Ga$_{2}$HgP$_{4}$Si (Pmn2$_{1}$), temperature: 300, grain: 50 / HSE06 / c-axis lattice thermal conductivity at 300 K from the Boltzmann transport equation with HSE06: 12.31 W/(m·K) / HSE06 lattice thermal conductivity for 50 nm grains normalized to the bulk value at 300 K: 24 %
Li$_{2}$Sb$_{3}$Ti$_{3}$ (P6$_{3}$/mcm) / r²SCAN / density: 5.69 g/cm³ / ΔE vs. competing phases: 118 meV/atom / atomisation energy per atom: 3.61 eV atom⁻¹ / N(E$_{F}$): 0.44 per eV per atom
NiGeS (Pca21) / r2SCAN+rVV10 / E$_{f}$: -0.44 eV atom⁻¹
N$_{5}$PSi$_{2}$Zn (Cmc2$_{1}$) / HSEsol / magnetization M: 0.00 Bohr magnetons per atom
In$_{3}$PS$_{3}$ (C222$_{1}$) / HSE06 / E$_{f}$: -0.55 eV atom⁻¹
HfGeO4 (I41/amd) / first-order quasi-harmonic phonons in HSE06 (with r2SCAN's k-mesh correction) / quasi-harmonic atomic volume at 300 K (HSE06): 11.68 Å^3/atom / fraction of the positive contribution to thermal expansion canceled by modes with negative Grüneisen parameters at 300 K (HSE06): 19 % [lab value: HfGeO4 (I41/a): volume 10.34 Å³/atom (diffraction)]
ordered Sr$_{0.5}$Ca$_{0.5}$CoN (Pmmm) / HSE06 / calculated smallest direct gap: 0.76 eV
PTe$_{2}$Ti$_{2}$ (R$\bar{3}$m) / r2SCAN+rVV10 / magnetization M: 0.00 Bohr magnetons per atom